According to r2SCAN+rVV10, the (100) surface of VRuNiGa (space group I-4m2) (3.8 Å film) has a specific surface energy of 2.64 J/m^2.
According to DFT (PBEsol), the (010) surface of La6CO5 (space group C2/m) (5.5 Å film) has a specific surface energy of 1.27 J/m^2.
According to PET-MAD-S 1.6 (machine-learned potential), a (001)-oriented Au3Ag2In2 surface (space group P-1) (13.2 Å thick) has a specific surface energy of 0.81 J/m^2.
As measured, undoped MgSiO3 (enstatite, Pbca) has a band gap of 8.8 eV (300 K, normal-incidence specular reflectance). According to r2SCAN meta-GGA, silver on the silicon site in MgSiO3 post-perovskite (space group Cmcm) (1 of 6 replaced) has a calculated largest spacing between adjacent energy levels near the Fermi level of 3.921 eV and a calculated E_LUMO − E_HOMO of 0.000 eV.
At the BLYP level, a neutral phosphorus antisite on the tantalum site in TaNb5As2P4 (space group P1) (48-atom supercell, referenced to the pure elements) (remark: doubtful: it includes the strain energy of another functional's geometry) shows a formation energy of 4.15 eV.
At the HISS level, a (001)-oriented Pt3Sn4 surface (space group C2/m) (10.8 Å thick) shows a workfunction of 4.69 eV.
According to HISS+SOC, a (11-20)-oriented Na2SrO2 surface (space group P-3m1) (11.2 Å thick) has a calculated band gap E_g of 3.62 eV.
At the HSE06 hybrid DFT level, a (010) film of LaCo2Zn5 (about 7 Å thick (on the ordered crystal's own axes), with Ga for the outermost Zn) (remark: doubtful) shows an electronic DOS in a window of about ±0.2 eV centered on the Fermi energy of 0.422 states/eV per atom.
At the DFT (PBEsol) level, a neutral arsenic antisite on the sulfur site in Y8GeAs4S3 (space group R-3m) (32-atom supercell, referenced to the pure elements) shows a formation energy of 1.25 eV.
In the lab, undoped LaAlO3 (perovskite, R-3c) shows a band gap of 5.6 eV. At the RS-DDH level, Mo substituting for Al in rhombohedral LaAlO3 (space group R-3c) (1 in 8) (remark: doubtful) shows a calculated largest spacing between adjacent energy levels near the Fermi level of 3.631 eV.
According to r2SCAN meta-GGA, a (100) slab of SrCuO2 (about 9 Å thick, with nickel in place of the outermost copper) has an electronic DOS in a window of about ±0.2 eV centered on the Fermi energy of 0.232 states/eV per atom, a degree of spin polarisation around E_F of 18.42 % and a largest single-site spin moment (m_max) of 1.329 μ_B.
According to HSE06 hybrid DFT, a (100)-oriented InAl4PSb4 surface (space group I-4) (9.6 Å thick) has an E_vac − E_CBM of 4.31 eV.
At the rVV10 level, germanium on the gallium site (site 2 of 3) in U3Ga5 (space group Cmmm) (20% Ge-doped) shows an electronic DOS in a window of about ±0.4 eV centered on the Fermi energy of 1.906 states/eV per atom.
According to PBEsol+DMFT, a (110)-oriented HfIrCoIn surface (space group F-43m) (6.7 Å thick) has a long-time d-shell moment in the paramagnet (maximum over sites) of 0.428 μ_B, a largest instantaneous d-shell magnetic moment of 1.492 μ_B and a quasiparticle mass enhancement of 1.359.
At the HSE06 hybrid DFT level, a (11-20)-oriented NiF3 surface (space group R-3) (4.8 Å thick) (remark: doubtful: the result may owe much to the strain of another method's geometry) shows a calculated band gap E_g of 2.84 eV.
According to r2SCAN+SOC, a neutral yttrium antisite on the scandium site in YScAgCu (space group P4mm) (supercell size: 32 atoms) has an electronic DOS in a window of about ±0.4 eV centered on the Fermi energy of 0.700 states/eV per atom.
At the HSEsol level, Cd substituting for Ni in FePt2Ni (space group P4/mmm) (12.5% Cd) shows an electronic DOS in a window of about ±0.4 eV centered on the Fermi energy of 0.287 states/eV per atom, a degree of spin polarisation around E_F of -40.35 %, a total spin magnetic moment of the cell of 42.53 μ_B and a largest single-site spin moment (m_max) of 3.724 μ_B.
According to DFT (PBEsol), HfNi2B2 (space group I4/mmm) has a frequency of the lowest Γ-point optical mode (negative values denote imaginary frequencies) of 162.2 cm⁻¹.
According to r2SCAN meta-GGA, a (110)-oriented PtZnIn surface (space group F-43m) (8.7 Å thick) (remark: doubtful: the k-mesh, or the interpolation on it, may be too coarse) has an electronic DOS in a window of about ±0.2 eV centered on the Fermi energy of 0.418 states/eV per atom.
When undoped CdGeAs2 (I-42d) is measured, the band gap is 0.53 eV. According to DFT-LDA, P substituting for As in chalcopyrite CdGeAs2 (space group I-42d) (1 in 16) has a calculated largest spacing between adjacent energy levels near the Fermi level of 0.244 eV and a calculated E_LUMO − E_HOMO of 0.244 eV.
According to r2SCAN+SOC, Ni3Cu (space group P4/mmm) has a calculated band gap E_g of 0.00 eV.
According to DFT-LDA, a neutral zinc vacancy (site 2 of 7) in Zn7S6Se (space group R3m) (42-atom supercell, referenced to the pure elements) (remark: doubtful: it includes the strain energy of another functional's geometry) has a formation energy of 4.14 eV.
According to DFT (PBEsol), SrIrRhO6 (space group P312) has a ΔH_f of -1.31 eV/atom.
At the r2SCAN meta-GGA level, magnesium on the titanium site in Ruddlesden–Popper Sr3Ti2O7 (space group I4/mmm) (1 of 8 replaced) shows a total spin magnetic moment of the cell of 2 μ_B and a largest single-site spin moment (m_max) of 0.363 μ_B.
According to HSE06 hybrid DFT, a (10-10)-oriented PdCu3 surface (space group P6_3/mmc) (9.0 Å thick) (remark: doubtful: it includes the strain energy of another functional's geometry) has a specific surface energy of 1.39 J/m^2.
According to HSE06 hybrid DFT, tin on the platinum site in orthorhombic PtSi (1 of 16 replaced) has a substitution energy E_sub of 4.61 eV.
At the DFT (PBEsol) level, a (001) slab of NiSi (about 8 Å thick, with cobalt in place of the outermost nickel) shows an average nearest-neighbor distance ⟨d_NN⟩ of 2.243 angstrom, a separation of the outermost nuclei along the surface normal of 6.564 angstrom and a nearest-neighbour separation between a substitutional atom and the host film of 2.213 angstrom.
At the r2SCAN meta-GGA level, a (010)-oriented TiMo11 surface (space group Cmmm) (13.2 Å thick) shows a calculated band gap E_g of 0.00 eV.
According to r2SCAN+rVV10+SOC, a neutral platinum vacancy in ZrIr2Pt (space group P4/mmm) (32-atom supercell, referenced to the pure elements) (remark: doubtful: it includes the strain energy of another functional's geometry) has a formation energy of 3.68 eV.
At the GFN1-xTB (tight binding) level, Al4GaP2As3 (space group Cm) shows a volume of 21.8 Å3/atom.
According to vdW-DF-cx, gallium on the germanium site in Ca3PdAl3Ge2 (space group P31m) (1 of 6 replaced) has an electronic DOS in a window of about ±0.4 eV centered on the Fermi energy of 0.408 states/eV per atom.
According to DFT-LDA, Rb2K2OBr2 (space group I4/mmm) has a bulk elastic modulus of 22 GPa.